## AsSeCl (P2₁/m, No. 11)
r2SCAN+D3(BJ) results
remark: without LO-TO splitting
highest phonon wavenumber at q = 0 (without LO–TO splitting): 277 cm⁻¹

## cubic perovskite lead metastannate (Pm3̄m, No. 221)
G0W0+BSE results
589 nm reflectivity: 18.65 %
real part of the complex refractive index at 589 nm: 2.520

## CaInVF6 (P312)
DFT-PBEsol results
net spin moment: 0.22 μ_B/atom

## Rh₅NiCu₄ (P3m1, No. 156), in the Co₅NiCu₄ lattice
HSEsol results
calculated E_gap: 0.00 eV

## β-silver aluminate
DFT (r2SCAN) results
cell parameter a: 5.392 Å
b-axis lattice constant: 6.968 Å
c-axis lattice parameter: 5.421 Å
volumetric mass density: 5.441 g cm⁻³
mean distance to the closest neighbouring atom: 1.904 Å
smallest first-neighbour distance of aluminum: 1.755 Å
measured: a = 5.431, b = 6.98, c = 5.375 Å (diffraction, on the paper's own axes)

## Os₂B₃ (P6₃/mmc, No. 194)
hybrid DFT (HSE06) results
remark: doubtful
c13: 202.7 GPa

## CsInTlBi (R3m)
MACE-MPA-0 (machine-learned potential) results
remark: without LO-TO splitting
highest phonon wavenumber at q = 0 (without LO–TO splitting): 79 cm⁻¹

## Sc₂Zr₃Co₂ (C2/m, No. 12), under 3 GPa pressure
DFT (r2SCAN) results
maximum distance from Zr to its first-shell neighbors: 2.749 Å
relative change in volume ΔV/V_0: -2.939 %

## WMoO₆, 2D form
SCAN results
remark: doubtful
conduction band minimum below the vacuum level: 7.55 eV

## sulfur dioxide (SO₂) (P2₁, No. 4)
HSE06+D3(BJ) results
remark: doubtful: it includes the strain energy of another functional's geometry
E_f: -1.13 eV per atom

## Ba₂TiPbO₆ (P4/mmm, No. 123)
DFT-PBEsol results
c33: 263.4 GPa
c44: 80.64 GPa
Poisson's ratio ν_H in the Hill approximation: 0.250
polycrystalline longitudinal elastic wave velocity v_l: 5.909 km/s
polycrystalline transverse sound velocity: 3.413 km/s
Debye temperature Θ_D from the average sound velocity: 467.2 K

## RhGa2 (Fm-3m)
PET-OMat-S (machine-learned potential) results
polycrystalline longitudinal elastic wave velocity v_l: 3.986 km/s
polycrystalline transverse sound velocity: 1.216 km/s
Debye temperature Θ_D from the average sound velocity: 159.4 K

## Na₆Fe₂O₅ (Cm, No. 8)
SOGGA results
remark: doubtful: it includes the strain energy of another functional's geometry
E_f: -1.21 eV per atom

## In3Se4 (R-3m)
DFT (LDA) results
remark: doubtful: it includes the strain energy of another functional's geometry
E_f: -0.54 eV per atom

## MgGeP2 (I-42d), at 1.5 GPa
hybrid DFT (HSE06) results
calculated E_gap: 2.07 eV
measured: MgGeP2 (sphalerite, F-43m) at ambient pressure: band gap 2.0 eV

## ZnAl₂SnO₆ (R3, No. 146), ordered R3 structure with 77% unlike-atom pairs
DD-r2SCANH results
calculated E_gap: 6.06 eV

## Sc₄P₃Bi (Pm3̄m, No. 221), in the Y₄P₃Bi lattice
DFT-PBEsol results
calculated E_gap: 0.00 eV

## Hg₃Mg₅S₇Se (P3m1, No. 156)
PET-MAD-S 1.6 (machine-learned potential) results
E_f: -1.10 eV per atom

## Pt2Ni3Pb4 (P3m1)
MACE-MPA-0 (machine-learned potential) results
c44: 35.56 GPa
Poisson's ratio ν_H in the Hill approximation: 0.343
polycrystalline longitudinal elastic wave velocity v_l: 3.251 km/s
polycrystalline transverse sound velocity: 1.588 km/s
Debye temperature Θ_D from the average sound velocity: 196.7 K

## VWSi₂C₄ (P3m1, No. 156)
DFT (r2SCAN) results
volumetric mass density: 6.307 g cm⁻³
mean distance to the closest neighbouring atom: 1.906 Å
cell parameter a: 3.101 Å
c-axis lattice parameter: 10.72 Å
V-site bond length averaged over the 4 nearest neighbours: 1.933 Å

## Ir7Ni3 (C2/m)
BEEF-vdW results
remark: doubtful
net spin moment: 0.24 μ_B/atom

## Ti₂TaMo₅ (P4/mmm, No. 123)
MACE-MPA-0 (machine-learned potential) results
G_VRH: 61.14 GPa
Hill-averaged Young's modulus: 167.3 GPa
highest zone-center phonon frequency of the computed cell: 253.0 cm⁻¹
total-energy difference E − E(ordered I4/mmm): -0.711 meV atom⁻¹
Poisson's ratio ν_H in the Hill approximation: 0.368
polycrystalline longitudinal elastic wave velocity v_l: 5.484 km/s

## Pb2TiO4 (I4/mmm), on the lattice of Ca2TiO4
DFT (r2SCAN) results
remark: doubtful
electron effective mass: 0.68 mₑ

## A-lanthanum oxide, shear strain of +1.8% between the [112̄0] and [11̄00] directions
DFT-PBEsol results
strain-induced change in total energy: 0.694 meV atom⁻¹
shear stress: 0.776 GPa